formula; space group; system; method; cell volume per atom [Å³/atom]; experiment
orthorhombic Al5N2P2As; Imm2; -; r2SCAN; 16.1; -
RbY2InS4; P-6m2; -1% biaxial strain in the (11-20) plane; r2SCAN; 26.2; -
tetragonal AgNiSn; P4_2/mmc; -; PET-OMat-S (machine-learned potential); 18.6; -
trigonal InAl2NAs2; P3m1; (0001)-plane biaxial strain: -1.5%; PET-OMat-S (machine-learned potential); 20.3; -
cubic BeSiB; F-43m; -; r2SCAN+SOC; 9.8; -
orthorhombic Ru2CuPtO8; Immm; -; PBEsol; 10.3; -
K2NiF4-type calcium orthosilicate; I4/mmm; -; HSE06; 10.6; Ca2SiO4 (P21/c): volume 12.32 Å³/atom (diffraction)
rhombohedral Sr2PdCu; R3m; -; PBEsol; 31.1; -
orthorhombic BaSrCdBr6; Imm2; -; HSE06; 34.0; -
orthorhombic Mo2Pd5Ir; Amm2; -; MS-B86bl; 14.6; -
orthorhombic WSO2; Cmmm; -; r2SCAN+SOC; 18.2; -
orthorhombic BaSrAu2Ga2Sn4; Amm2; -; r2SCAN+rVV10; 25.3; -